Calculated properties

Compound & Symmetry & System & Theory & Remark & Result & measured \\
\hline
Co-Pd compound Co7Pd & Imm2, no. 44 & - & r2SCAN & - & net magnetization 1.63 μB per atom & - \\
Co-Ni-Cu compound CoNiCu & P3m1, no. 156 & at 4 GPa & rMS-RPBEl & - & net magnetization 0.80 μB per atom & - \\
C6H6BrNO & P21 & - & r²SCAN+D3(BJ) & - & atomic volume 10.5 Å³/atom & volume = 11.13 Å³/atom (293 K, diffraction) \\
Hg2GeTe4 & I-42m & - & evGW0@r²SCAN & - & theoretical Eg^dir 1.317 eV; median photon energy of the optical transitions 3.897 eV & Hg2GeTe4 (I-4): band gap = 0.4 eV (polycrystal, Goldsmid-Sharp estimate from the measured Seebeck maximum) \\
C17H15NO4 & P1, no. 1 & at 1.5 GPa & HSE06+D3 & - & theoretical band gap 3.44 eV & - \\
Cu2TiN2 & P-3m1 & - & PBEsol & - & density of states within about 0.2 eV of the Fermi energy 0.167 states/eV per atom; arithmetic mean of the Voigt and Reuss shear moduli 96.35 GPa; isotropic Young's modulus in the Voigt–Reuss–Hill (VRH) scheme 248.8 GPa; c11 381.3 GPa; c12 128.5 GPa; c13 144.1 GPa & - \\
Sn2WMoS8 (tin tungsten molybdenum sulfide) & P3m1, no. 156 & - & HSE06+D3(BJ) & doubtful: the step to a band edge, which was taken from another method's bands, may not hold here & theoretical band gap 0.26 eV & - \\
Fe-Zn-Ga compound Fe4ZnGa & C2/m, no. 12 & spins 120° spiral & PBEsol & - & average nearest-neighbour interatomic distance 2.444 angstrom & - \\
KMg4PAs2 & P4/mmm & at 4 GPa & RS-DDH & - & theoretical Eg^dir 1.659 eV & - \\
rhombohedral Lu6MoO12 & R-3, no. 148 & - & PBEsol & - & theoretical Eg^dir 1.994 eV & - \\
CuPN2 & I-42d, no. 122 & +1.6% biaxial strain in the (100) plane, other dimensions held & TASK & - & theoretical Eg^dir 2.656 eV & - \\
Sn2C3 (tin carbide) & Imm2, no. 44 & - & optB88-vdW & doubtful: it includes the strain energy of another functional's geometry & ΔHf 1.14 eV per atom & - \\
USiS & P4/nmm & +0.8% biaxial strain in the (001) plane & PBEsol & - & atomic volume 18.2 Å³/atom & unstrained USiS (P4/nmm): volume = 19.59 Å³/atom (diffraction) \\
CdAl4Sb4Se & R3m & - & HSEsol & - & theoretical band gap 1.41 eV & - \\
AlIn2Se3 (aluminum indium selenide) & P1, no. 1 & +1.2% uniaxial strain along [010] & GW (G0W0@r²SCAN) & - & theoretical Eg^dir 2.029 eV & - \\
Ru-Pt-Pd-Cu compound RuPtPdCu & F-43m, no. 216 & - & HSE06 & - & net magnetization 0.86 μB per atom & - \\
Fe-Co-Pt compound Fe4Co3Pt2 & Imm2, no. 44 & - & PBEsol+DMFT & - & largest lasting magnetic moment of any d shell in the paramagnetic regime 2.175 Bohr magnetons; instantaneous d-shell moment (maximum over sites) 2.583 Bohr magnetons & - \\
CrAl3 & I4/mmm & - & PBEsol & not the ground state & net magnetization 0.51 μB per atom & - \\
ZnGeF6 & P-31c & - & SCAN & doubtful: it includes the strain energy of another functional's geometry & ΔHf -2.62 eV per atom & - \\
Cd3SSeTe & Imm2, no. 44 & - & PBEsol & - & crystallographic density Dx 5.515 g/cc; average nearest-neighbour interatomic distance 2.624 angstrom; length of lattice vector a 4.355 angstrom; lattice constant b 4.356 angstrom; lattice parameter c 18.28 angstrom; Cd-site bond length averaged over the 4 nearest neighbours 2.661 angstrom & - \\
Zr2InN MAX phase & - & +1% uniaxial strain along [0001] & r2SCAN & - & density of states within about 0.2 eV of the Fermi energy 0.403 states/eV per atom; E_strained − E_unstrained 0.956 meV/atom; σ (uniaxial, tension positive) 1.732 GPa & - \\
C6Al2Cl10N2S4 & P-1, no. 2 & - & PBEsol+D3(BJ) & doubtful & me* 1.98 m0 & - \\
CaTiN2O8 & P-3, no. 147 & - & HSE06 & doubtful: it includes the strain energy of another functional's geometry & ΔHf -1.19 eV per atom & - \\
MnFePtNi5 & Amm2 & - & LDA & - & density of states within about 0.2 eV of the Fermi energy 0.811 states/eV per atom; spin polarisation near the Fermi level -22.74 %; max. atomic spin moment ms 3.231 Bohr magnetons & - \\
chromium(II) diphosphate (Cr2P2O7) & P21/c, no. 14 & - & r2SCAN & doubtful & me* 2.44 m0 & - \\
InCu2Sb & P4/mmm & - & PET-OMAD-S (machine-learned potential) & without LO-TO splitting & highest phonon wavenumber at q = 0 (without LO–TO splitting) 178 cm-1 & - \\
VSn3Se8 & P2/m & - & HSE06 & - & net magnetization 0.10 μB per atom & - \\
BaHTeI & P63mc, no. 186 & - & r2SCAN & - & atomic volume 38.5 Å³/atom & - \\
C7H12Cl6N6O6 & C2 & at 3 GPa & rVV10 & - & atomic volume 10.5 Å³/atom & C7H12Cl6N6O6 (C2) at ambient pressure: volume = 12.30 Å³/atom (295 K, diffraction) \\
B2 HfRu & Pm-3m, no. 221 & +3% uniaxial strain along [111], other dimensions held & BLYP & - & density of states within about 0.2 eV of the Fermi energy 0.285 states/eV per atom; average vF 5.742 10⁵ m/s; E_strained − E_unstrained 11.90 meV/atom; σ (uniaxial, tension positive) 6.989 GPa & - \\
Ba6SiGeO2 & I-42m, no. 121 & - & HSE06 & - & theoretical band gap 0.37 eV & - \\
AlGaNb2O8 (aluminum gallium niobium oxide) & Cm, no. 8 & - & HSE06 & - & theoretical band gap 5.04 eV & - \\